First-principles data

Q: What does r2SCAN+D3(BJ) give for CdSbCl (space group P2_1/m) (remark: doubtful: it relaxed to a cell whose proportions differ from the given one's by over 8%)?
A: The energy of formation is -0.67 eV per atom.

Q: What does DFT-PBEsol give for intermetallic Pt5Sn2 (space group P4/mmm)?
A: The lowest optical phonon at the zone centre (negative if imaginary) is 69.67 cm⁻¹.

Task: estimate the DFT-PBEsol result for KMgBO3 (space group C2/c).
Answer: energy of formation -2.42 eV per atom

Task: estimate the DFT-PBEsol result for radium lanthanum molybdenum oxide (Ra2LaMoO6) (space group Fm-3m) (-1.5% biaxial strain in (001), no Poisson relaxation) (remark: without LO-TO splitting).
Answer: top optical phonon 787 cm⁻¹

Experimentally, Ga0.25Al0.75N (alloy, wurtzite, P63mc) has a band gap of 5.25 eV (film, 300 K, deep-UV photoluminescence).
Q: What does DD-r2SCANH give for ordered Ga0.25Al0.75N (space group P3m1)?
A: The computed smallest direct gap is 5.474 eV.

Task: estimate the r2SCAN0 result for Cs2Ge2O3 (space group R-3m).
Answer: computed band gap 2.79 eV

Task: estimate the DFT (r2SCAN) result for PdPtGeSi (space group Pmc21).
Answer: volume 15.7 Å³ per atom

Task: estimate the r2SCAN+rVV10 result for ordered Sn0.25Si0.75 (space group P3m1).
Answer: density of states within about 0.4 eV of the Fermi level 0.094 states/eV per atom

Task: estimate the DFT-PBEsol result for barium palladium phosphide (BaPdP) (space group P-6m2).
Answer: lowest optical phonon at the zone centre (negative if imaginary) 98.04 cm⁻¹, resistivity from phonons at 300 K (in the basal plane) 21.66 μΩ cm, resistivity from phonons at 300 K (along c) 473.1 μΩ cm, electron-phonon coupling constant λ 0.526 and electrons' mean free path at 300 K 5.423 nm

Task: estimate the SevenNet-l3i5 (machine-learned potential) result for ordered Cd0.4Hg0.6Te (space group I-4m2).
Answer: elastic constant C44 17.45 GPa, Poisson's ratio (Hill average) 0.342, longitudinal speed of sound in a polycrystal 2.748 km/s, transverse speed of sound in a polycrystal 1.346 km/s and elastic Debye temperature 135.3 K

Task: estimate the DFT (r2SCAN) result for ordered CaSe0.25Te0.75 (space group Cmmm) (+1.5% strain applied along the [010] axis).
Answer: energy relative to the unstrained cell 1.838 meV/atom and uniaxial stress, positive in tension 1.237 GPa

Task: estimate the PET-OMat-S (machine-learned potential) result for MoRu2 (space group P63/mmc).
Answer: volume 14.4 Å³ per atom